## MnCo2Ga3 (space group P4/mmm), -3.6% biaxial strain in the (110) plane, other dimensions held
DFT-LDA results
total magnetic moment per atom: 0.4 μB per atom

## Ca2PtSn (space group P4/mmm)
OFR2 results
cell volume per atom: 24 A^3/atom

## Rh (space group Fm-3m)
r²SCAN results
cell volume per atom: 14 A^3/atom
measured: volume 13.75 Å³/atom (diffraction)

## Pb2Si3 (space group C2/m)
GGA-PBEsol results
ΔEf: 0.3 eV/atom

## 33R-SiC, ε_biax = +3% in the (0001) plane
HSE results
calculated smallest direct gap: 4.017 eV
measured: unstrained SiC (3C, F-43m): smallest direct gap 6.0 eV (298 K)

## ZrTiSn2C4 (space group P3m1)
HSE12s results
calculated E_gap: 1.8 eV

## InP (space group P63/mmc)
GFN1-xTB (tight binding) results
cell volume per atom: 21 A^3/atom
measured: InP (F-43m): volume 25.41 Å³/atom (diffraction)

## SrZn3Si (space group I4mm)
r²SCAN results
ΔEf: -0.3 eV/atom

## BaPdBi2 (space group Cmcm)
HSE results
minimum optical phonon frequency ω_min at the Γ point (imaginary modes negative): 24.33 cm^-1

## Pb2Si (space group Imma)
DFT-LDA results
remark: doubtful: it includes the strain energy of another functional's geometry
ΔEf: 0.3 eV/atom

## TiZrGe (space group Pmm2)
rSCAN results
remark: doubtful: it includes the strain energy of another functional's geometry
ΔEf: -0.7 eV/atom

## Ga2Al3P2Sb3 (space group R3m)
r2SCAN+SOC results
cell volume per atom: 25 A^3/atom

## In6AlAsSb6 (space group Imm2)
PET-MAD-S 1.6 (machine-learned potential) results
K0: 46 GPa

## K2PbSe2 (space group P-3m1)
DFT-LDA results
remark: doubtful: it includes the strain energy of another functional's geometry
ΔEf: -0.8 eV/atom

## pyrite-type GeN2 (space group Pa-3), ε_biax = +0.5% in the (001) plane
r2SCAN-L results
cell volume per atom: 9 A^3/atom

## BaY2S2Se2 (space group Cccm)
r²SCAN results
cell volume per atom: 32 A^3/atom

## Mn2Ru4Al3In3 (space group I4/mmm)
mBEEF results
density of states within about 0.4 eV of the Fermi energy: 0.454 states/eV per atom
spin polarisation near the Fermi level: -31.26 %
largest atomic spin magnetic moment: 3.602 Bohr magnetons

## LiTiRuAs (space group F-43m)
AM05 results
directional harmonic mean hole mass ⟨1/mh*⟩⁻¹: 0.786 m0

## CaMgS2O8 (space group R-3)
r²SCAN results
remark: doubtful
directional harmonic mean hole mass ⟨1/mh*⟩⁻¹: 3.483 m0

## BaZrN2 (space group P4/nmm)
BLYP results
remark: doubtful
static dielectric constant ε0: 38

## PdAuIn2 (space group Fm-3m)
r²SCAN results
density of states within about 0.2 eV of the Fermi energy: 0.234 states/eV per atom
average electron speed at the Fermi level: 11.88 10⁵ m/s

## SrPdTe (space group P-6m2)
PET-MAD-S 1.6 (machine-learned potential) results
G_Hill: 30.26 GPa
E_Hill: 77.96 GPa
elastic tensor component C11: 131.4 GPa
elastic tensor component C12: 69.01 GPa
elastic tensor component C13: 24.15 GPa
elastic tensor component C33: 84.77 GPa

## Sn3Ge2C (space group I-4m2), +2% uniaxial strain along [001], other dimensions held
HSE results
density of states within about 0.2 eV of the Fermi energy: 0.063 states/eV per atom
elastic strain energy: 3.494 meV atom⁻¹
axial stress under uniaxial loading (tensile positive): 2.241 GPa

## AuPS2 (space group Cm), +1.6% uniaxial strain along [001]
rVV10 results
calculated E_gap: 0.3 eV

## CaHN (space group I4mm)
GGA-PBEsol results
calculated E_gap: 2.2 eV

## FrRbAg2Te2 (space group P-3m1)
HISS results
minimum optical phonon frequency ω_min at the Γ point (imaginary modes negative): 34.13 cm^-1

## HfCr2N (space group P4/nmm), on the lattice of HfV2N
GGA-PBEsol results
minimum optical phonon frequency ω_min at the Γ point (imaginary modes negative): -40.59 cm^-1

## HfCuGe (space group P63/mmc)
r²SCAN results
density of states within about 0.2 eV of the Fermi energy: 0.336 states/eV per atom
direction-averaged Drude plasma frequency: 4.333 eV
unscreened plasma energy in the basal plane: 3.655 eV
intraband plasma frequency ωp (E ∥ c): 5.442 eV
bulk resistivity × MFP, directional mean: 15.66 10⁻¹⁶ Ω m²
resistivity–mean free path product in the basal plane: 21.12 10⁻¹⁶ Ω m²

## In4BAsP2Sb2 (space group Cm)
r2SCAN+rVV10 results
ΔEf: -0.1 eV/atom

## SrNiRuGe2 (space group I-4m2)
r²SCAN results
density of states within about 0.2 eV of the Fermi energy: 0.324 states/eV per atom

## Ga2Al4P3As3 (space group P3m1)
HISS results
calculated smallest direct gap: 2.574 eV

## Au3SnBi2 (space group Fmmm)
r²SCAN results
density of states within about 0.4 eV of the Fermi energy: 0.437 states/eV per atom
highest Gamma-point phonon wavenumber of the calculated cell: 120.4 cm^-1